DFT results

According to DFT-HSE06, Sr2SnO4 in P42/ncm (+2.4% biaxial strain in the (001) plane) has a calculated lowest direct bandgap of 4.333 eV. Experimentally, unstrained Sr2SnO4 (Cmce) has an optical gap of 4.6 eV (roughly, at an unstated temperature, by optical absorption). According to MGGAC, AgH2OCl in Pmma, #51 has a calculated lowest direct bandgap of 2.333 eV. At the DFT-r2SCAN level, La2AgN2O in C2/m, #12 shows a calculated lowest direct bandgap of 0.582 eV. According to DFT-HSE06, Zn6Te5O in I222, #23 has a calculated lowest direct bandgap of 0.442 eV. At the HSE06+D3(BJ) level, PNO2Br6 in C2/m shows a calculated lowest direct bandgap of 1.192 eV. According to DFT-PBEsol, cubic double perovskite ScPb2TaO6 (at 6 GPa) has a calculated lowest direct bandgap of 2.536 eV. According to revM06, Y2SnTe4 in Cm (at 2 GPa) has a calculated lowest direct bandgap of 2.331 eV. At the DFT-r2SCAN level, CsNaOsO4 in I-4 shows a calculated lowest direct bandgap of 1.438 eV. According to optB88-vdW, CGa4Cl6O in R3m (at 1 GPa) has a calculated lowest direct bandgap of 2.684 eV. According to DFT-HSE06, Cs3KRb2O6 in Imm2, #44 (+1.2% biaxial strain in the (001) plane) has a calculated lowest direct bandgap of 3.158 eV, a m_h* (harmonic average over directions) of 2.287 m_0, a strain-induced change in total energy of 0.898 meV atom⁻¹ and an average in-plane normal stress (+ tensile, − compressive) of 0.584 GPa. According to evGW@r2SCAN, MgNa2SnS4 in P-42m, #111 has a calculated lowest direct bandgap of 4.264 eV. According to DFT-PBEsol, elpasolite cesium sodium scandium chloride (+1% biaxial strain in the (001) plane) has a calculated lowest direct bandgap of 3.962 eV. At the DFT (LDA) level, Cu4InGaAl2S8 in Amm2, #38 shows a calculated lowest direct bandgap of 0.641 eV. At the ωB97X level, BaTiAs2O8 in P-3, #147 (+4.5% biaxial strain in the (0001) plane, other dimensions held) shows a calculated lowest direct bandgap of 9.552 eV. According to evGW0@r2SCAN, ordered Ba0.25Sr0.75O2 in Pmm2, #25 (+2.25% shear strain between [001] and [100]) has a calculated lowest direct bandgap of 5.825 eV and an optical transition energy (median) of 12.92 eV. According to DFT-HSE06, Zn4AlGaO7 in P63/mmc (+3% biaxial strain in the (0001) plane) has a calculated lowest direct bandgap of 3.012 eV.